r2SCAN gives LaPd5 in P6/mmm (+1.5% biaxial strain in the (0001) plane) a V/N of 18.8 Å^3/atom. Experiment gives unstrained LaPd5 (P6/mmm) a volume of 17.97 Å³/atom (diffraction).
r2SCAN+D3(BJ) predicts that zirconium tetrachloride in #13 (at 6 GPa) has a largest Zr–ligand distance in the first coordination shell of 2.618 Å and a volumetric change of -18.64 %.
PBE predicts that PbZnSeTe in #156 (on the lattice of PbCdSeTe) has a computed Eg (direct) of 1.095 eV.
HSE06@PBE predicts that indium tantalate in #141 has a computed bandgap of 4.27 eV.
WC gives C49 zirconium disilicide a computed bandgap of 0.00 eV. In the lab, it shows a band gap of 0 eV (metallic, no gap).
PBEsol gives A15 Zr3Hg a lowest zone-centre optic mode frequency (negative when imaginary) of 81.88 1/cm.
r2SCAN gives Ag2F3 in #167 a DOS near EF (about ±0.2 eV) of 1.086 states/eV per atom.
TPSS gives Ir2TlPb2 in #164 a computed bandgap of 0.00 eV.
PBE predicts that YRe2SiC in #63 (-2% biaxial strain in the (001) plane) has a DOS near EF (about ±0.2 eV) of 0.467 states/eV per atom, a strain energy of 13.95 meV atom⁻¹ and a direction-averaged in-plane stress σip (positive for tension) of -7.246 GPa.
PBEsol gives ScYN2 in #156 a V/N of 15.1 Å^3/atom.
PBEsol predicts that InGaScAlO6 in R3 (+0.5% uniaxial strain along [0001]) has a lattice parameter along the a axis of 5.162 Å, a lattice parameter c of 13.82 Å, a mass per unit volume of 5.506 g/cm³, an avg. NN distance rNN of 1.967 Å, a minimum first-shell coordination distance d_min of Ga of 1.965 Å and a largest Ga–ligand distance in the first coordination shell of 2.117 Å.
SevenNet-l3i5 (machine-learned potential) gives CsHfBr3 in #194 a K0 of 9 GPa.
HSE06@PBE predicts that InAlN2 in P3m1 (on the lattice of GaAlN2) has a computed bandgap of 1.92 eV. Experimentally, Al0.5In0.5N (alloy, wurtzite, P63mc) has an optical gap of 2.56 eV (film, sputtered on sapphire, degenerate n-type 10^20-10^21 cm-3, Burstein-Moss shifted).
r2SCAN predicts that RuIr5 in #12 (-3.6% uniaxial strain along [001]) has a V/N of 13.8 Å^3/atom.
HSE06@PBE predicts that cadmium metasilicate in #12 (-4.5% biaxial strain in the (100) plane) has a computed bandgap of 3.80 eV. Experimentally, unstrained CdSiO3 (P21/c) has a band gap of 5.1 eV (powder, 10 K, synchrotron UV-VUV luminescence excitation edge).
LDA predicts that Ba2BiNbO6 in P4/mmm (at 16 GPa) (remark: doubtful) has a DOS near EF (about ±0.2 eV) of 0.212 states/eV per atom.
PBE predicts that manganese telluride in #194 (+4.5% shear strain between [11-20] and [0001]) has a ⟨vF⟩ of 3.379 10⁵ m/s and a largest on-site spin moment of 4.216 Bohr magnetons. Experiment gives unstrained MnTe (NiAs type, P63/mmc) an ordered moment of 5 μB (for Mn).
PBEsol predicts that ordered ScIn0.5Ga0.5Se3 in #187 has an enthalpy of formation of -0.90 eV/atom.
r2SCAN predicts that ordered Hf1.5Zr1.5N2O3 in #8 (+3% uniaxial strain along [010]) has a strain energy of 8.953 meV atom⁻¹ and a uniaxial stress (tension positive) of 6.954 GPa.
PBEsol gives ordered Sn0.5Si1.5GeC in #156 a DOS near EF (about ±0.2 eV) of 0.226 states/eV per atom.
MACE-MPA-0 (machine-learned potential) predicts that NaBa4Bi3O in #140 has an elastic modulus C44 of 17.86 GPa, a Poisson's ratio (Voigt–Reuss–Hill average) of 0.247, a polycrystalline longitudinal sound velocity of 2.687 km s⁻¹, an isotropic aggregate VS of 1.558 km s⁻¹ and a Debye temperature derived from elastic moduli of 154.6 K.
PBE gives PbGe in P3m1 a V/N of 33.2 Å^3/atom.
PBEsol predicts that CuCrOS in #6 has a V/N of 12.6 Å^3/atom.
LDA gives Sn2GeSi3N8 in Pm (-2% biaxial strain in the (010) plane) a hole eff. mass (directional harmonic avg.) of 1.912 m0.
PBEsol predicts that CuPt-ordered In2AsSb in R3m (+0.8% biaxial strain in the (11-20) plane) has a strain energy of 1.108 meV atom⁻¹ and a direction-averaged in-plane stress σip (positive for tension) of 0.715 GPa.
GFN1-xTB (tight binding) predicts that ordered AlP0.25As0.5Sb0.25 in #160 has a lowest zone-centre optic mode frequency (negative when imaginary) of -25.07 1/cm.
PBEsol predicts that Ga7Te10 in #155 (at 6 GPa) has a computed Eg (direct) of 0.710 eV.
PBE predicts that GaAl2N3 in #8 (Cm order with 50% unlike pairs) has a V/N of 11.0 Å^3/atom.
HSE06 predicts that wurtzite cadmium selenide in #186 (+1.5% biaxial strain in the (0001) plane) has a computed bandgap of 1.58 eV. Experiment gives unstrained CdSe (hexagonal, P63mc) a band gap of 1.8 eV.
HSE06 gives TaNbO5 in #1 (P1 order with 33% unlike pairs) (remark: doubtful: it includes the strain energy of another functional's geometry) a total energy with respect to the Pm-ordered phase of -10.72 meV atom⁻¹.
PBE+SOC gives orthorhombic PdSn (+1% biaxial strain in the (010) plane) a DOS near EF (about ±0.2 eV) of 0.243 states/eV per atom.
LDA gives In4Al2N5P in P3m1 (on the lattice of Ga4Al2N5P) a computed bandgap of 0.00 eV.